{"compound": "KLa2TaS4O2", "space_group": "P-1", "method": "DFT-r2SCAN", "volume per atom [Å^3/atom]": 23.0}
{"compound": "InTaTe4", "space_group": "P2/c", "method": "DFT-PBEsol", "volume per atom [Å^3/atom]": 30.0}
{"compound": "Ta2WB4", "space_group": "Immm", "method": "SevenNet-l3i5 (machine-learned potential)", "isotropic shear modulus μ (Hill approximation) [GPa]": 88.96, "Young's modulus E in the Hill approximation [GPa]": 242.4, "Hill-averaged Poisson ratio": 0.362, "longitudinal sound speed in the polycrystalline material [km s⁻¹]": 5.495, "transverse acoustic velocity vT in polycrystalline form [km s⁻¹]": 2.553, "Debye temperature from elastic constants [K]": 394.2}
{"compound": "NiAuTe", "space_group": "F-43m", "method": "MACE-MPA-0 (machine-learned potential)", "volume per atom [Å^3/atom]": 19.4}
{"compound": "TiMoSi", "space_group": "Ima2", "method": "PET-MAD-S 1.6 (machine-learned potential)", "volume per atom [Å^3/atom]": 14.7}
{"compound": "LaLuCu2O2Se2", "space_group": "P4mm", "system": "-2.4% uniaxial deformation along [100]", "method": "DFT-PBEsol", "volume per atom [Å^3/atom]": 16.2}
{"compound": "Hg2AsI2", "space_group": "P-1", "method": "PET-OMat-S+D3(BJ) (machine-learned potential)", "volume per atom [Å^3/atom]": 33.1}
{"compound": "AgNCO", "space_group": "R-3", "system": "at 4 GPa", "method": "DFT-HSE06", "computed E_gap [eV]": 4.34}
{"compound": "BeGaAlSe4", "space_group": "I-4", "system": "-0.8% biaxial strain in the (001) plane", "method": "DFT-PBEsol", "volume per atom [Å^3/atom]": 21.8}
{"compound": "Sc3IrRuTl", "space_group": "I4/mmm", "method": "DFT-r2SCAN", "volume per atom [Å^3/atom]": 18.6}
{"compound": "AsTe2", "space_group": "P-3m1", "method": "DFT-r2SCAN", "unit-cell edge length a [angstrom]": 4.205, "c lattice constant [angstrom]": 5.485, "density [g/cm^3]": 6.527, "average nearest-neighbor distance [angstrom]": 2.936}
{"compound": "Mg2LiInSe4", "space_group": "Cm", "method": "DFT-PBEsol", "volume per atom [Å^3/atom]": 26.0}
{"compound": "Mg2Sc6O", "space_group": "Fm-3m", "method": "HSEsol", "electronic DOS in a window of about ±0.2 eV centered on the Fermi energy [states/eV per atom]": 0.686, "isotropic shear modulus μ (Hill approximation) [GPa]": 48.61, "Young's modulus E in the Hill approximation [GPa]": 117.7, "elastic constant C11 [GPa]": 108.2, "elastic constant C12 [GPa]": 47.68, "elastic constant C44 [GPa]": 66.79}
{"compound": "Ti2MoC2Si", "space_group": "P3m1", "method": "r2SCAN+SOC", "heat of formation [eV per atom]": -0.66}
{"compound": "LaCo3Pd2", "space_group": "Cmmm", "method": "DFT-PBEsol", "remark": "without LO-TO splitting", "top zone-centre optical mode [cm-1]": 303}
{"compound": "YSc4InN6", "space_group": "Pm", "method": "PET-MAD-S 1.6 (machine-learned potential)", "transverse acoustic velocity vT in polycrystalline form [km s⁻¹]": 4.976, "Debye temperature from elastic constants [K]": 712.5}
{"compound": "BaIn4Ge2Si", "space_group": "P4/mmm", "method": "HSE03", "computed E_gap [eV]": 0.00}
{"compound": "La6Al3ZnCd2", "space_group": "Cmmm", "method": "DFT-r2SCAN", "electronic DOS in a window of about ±0.4 eV centered on the Fermi energy [states/eV per atom]": 0.733, "highest zone-center phonon frequency of the computed cell [cm-1]": 230.4, "ΔE_mix vs. P4/mmm La2AlCd and P4/mmm La2AlZn [meV per atom]": 5.967}
{"compound": "BaCu2O2", "space_group": "I41/amd", "method": "PBEsol0", "computed E_gap [eV]": 3.31}
{"compound": "SrCo2Ge2", "space_group": "I4/mmm", "method": "DFT-r2SCAN", "ρph(300 K) in the ab plane [micro-ohm cm]": 20.95, "phonon-induced electrical resistivity in the c direction at 300 K [micro-ohm cm]": 11.45, "λ": 0.162, "average distance an electron travels between collisions at 300 K [nm]": 13.71}
{"compound": "MnNiP4", "space_group": "P2/m", "method": "DFT-HSE06", "Debye temperature from elastic constants [K]": 750.5}
{"compound": "tetragonal hafnium dioxide", "system": "at 2.5 GPa", "method": "PET-OMAD-S (machine-learned potential)", "remark": "without LO-TO splitting", "top zone-centre optical mode [cm-1]": 661, "measured": "HfO2 (P21/c) at ambient pressure: highest zone-centre phonon 773 cm⁻¹ (Raman scattering)"}
{"compound": "Ir2CdAl", "space_group": "P4/mmm", "method": "PET-OMat-S (machine-learned potential)", "remark": "without LO-TO splitting", "top zone-centre optical mode [cm-1]": 334}
{"compound": "In2NP", "space_group": "P3m1", "system": "at 1.5 GPa", "method": "PET-OMAD-S (machine-learned potential)", "volume per atom [Å^3/atom]": 19.8}
{"compound": "Ga3PAs2", "space_group": "Imm2", "system": "on the lattice of Al3PAs2", "method": "MVS", "computed E_gap [eV]": 2.09}
{"compound": "Mg3Cd", "space_group": "Pm-3m", "method": "DFT-r2SCAN", "volume per atom [Å^3/atom]": 21.6}
{"compound": "MnRh2In", "space_group": "R-3m", "method": "DFT-PBEsol", "magnetization M [μB per atom]": 0.00}
{"compound": "HfIn2Al", "space_group": "I-4m2", "method": "LAK", "electronic DOS in a window of about ±0.2 eV centered on the Fermi energy [states/eV per atom]": 0.314, "average Fermi velocity [10⁵ m/s]": 7.251}
{"compound": "niobium diarsenide", "space_group": "C2/m", "system": "under biaxial strain of +1.5% in the (001) plane, other dimensions fixed", "method": "optPBE-vdW", "lowest zone-center optical phonon frequency (negative if imaginary) [cm-1]": 121.8}
{"compound": "MgAg2SnSe4", "space_group": "I-42m", "method": "HSEsol", "Debye temperature from elastic constants [K]": 185.7}
{"compound": "Al4SbPBi2", "space_group": "I-4", "method": "r2SCAN+SOC", "remark": "doubtful: it includes the strain energy of another functional's geometry", "heat of formation [eV per atom]": -0.19}
{"compound": "GaAl2PAs2", "space_group": "Imm2", "method": "DFT-HSE06", "computed E_gap [eV]": 2.13}